First-principles data

When an Ir-on-In substitution (IrIn) in InGaS3 (P6_1) (1/6 substitution) is calculated with hybrid DFT (HSE06), the substitutional energy is 1.99 eV.

We ran DFT-PBEsol on Sc4Pd2Ag (R-3m) and found that its density of states N(E) averaged over approximately EF ± 0.2 eV is 0.895 states/eV per atom, its arithmetic mean of the Voigt and Reuss shear moduli is 23.99 GPa, its Young's modulus (Voigt–Reuss–Hill average) is 66.20 GPa, its C11 is 120.9 GPa, its C12 is 92.81 GPa and its C13 is 68.14 GPa.

We ran DFT (r2SCAN) on a Bi-on-Sc substitution (BiSc) in Sc4ZrN4 (I4/m) (1/16 substitution) and found that its unit-cell edge length a is 7.259 Å, its c-axis length is 4.533 Å, its average distance from the dopant site to its 5 nearest neighbors is 2.506 Å and its lattice volume change on a per-atom basis is 2.590 %.

We ran r2SCAN+SOC on SrIr4Zn8 (C2/m) and found that its density of states N(E) averaged over approximately EF ± 0.4 eV is 0.403 states/eV per atom.

When Br substituting for S (site 2 of 3) in V2S3 (P-1) (1 in 18) is calculated with DFT (r2SCAN) (remark: doubtful), the substitutional energy is 0.08 eV.

When ordered MoSe1.5Te0.5 (P3m1) is calculated with hybrid DFT (HSE06), the computed largest energy gap near the Fermi level is 1.145 eV and the computed highest occupied to lowest unoccupied eigenvalue gap is 1.145 eV. Measurements on MoSe1.5Te0.5 (alloy, P63/mmc) find an optical gap of 1.42 eV (1 layer, photoluminescence peak).

When Ca3Zn8In3 (C2/m) is calculated with hybrid DFT (HSE06), the density of states N(E) averaged over approximately EF ± 0.4 eV is 0.318 states/eV per atom.

When CdMg3Zn2O6 (Cm) is calculated with DFT (LDA) (remark: doubtful), the hole effective mass (harmonic mean over directions) is 0.943 mₑ.

We ran DFT-PBEsol on BaMg6Ag4 (P-6m2) and found that its enthalpy of formation is -0.19 eV per atom.

When a Si-on-Sb substitution (SiSb) (site 3 of 3) in In6AsSb5 (P-1) (1/10 substitution) is calculated with DFT (LDA), the density of states N(E) averaged over approximately EF ± 0.4 eV is 0.572 states/eV per atom.

When a (110)-oriented film of CaPdBi (thickness ~7 Å, La replacing the outermost Ca atoms) is calculated with DFT-PBEsol, the average nearest-neighbor distance is 2.844 Å, the thickness between the outermost atoms is 4.988 Å and the minimum distance d_min from a substitution site to any atom in the rest of the slab is 2.907 Å.

When CaMgAuIn (C2/m) is calculated with PET-OMAD-S (machine-learned potential) (remark: without LO-TO splitting), the highest-frequency Γ mode without LO–TO splitting is 249 cm-1.

When a Pd-on-Ni substitution (PdNi) (9-fold site) in Hf2TiPt2Ni2As4 (Pm) (1/6 substitution) is calculated with DFT-PBEsol, the density of states N(E) averaged over approximately EF ± 0.4 eV is 0.363 states/eV per atom.

When La2CoAlO6 (11-20) (R-3) (t_film = 5.4 Å) is calculated with DFT (r2SCAN), the γ_surf is 1.36 J/m2.

When the (100) surface of Na2CdSnS4 (I-4) (12.9 Å film) is calculated with DFT (r2SCAN), the ionization potential (IP) is 6.18 eV.

When Hf4C2SbAs (11-20) (P-6m2) (t_film = 8.4 Å) is calculated with hybrid DFT (HSE06) (remark: doubtful: it includes the strain energy of another functional's geometry), the γ_surf is 2.00 J/m2.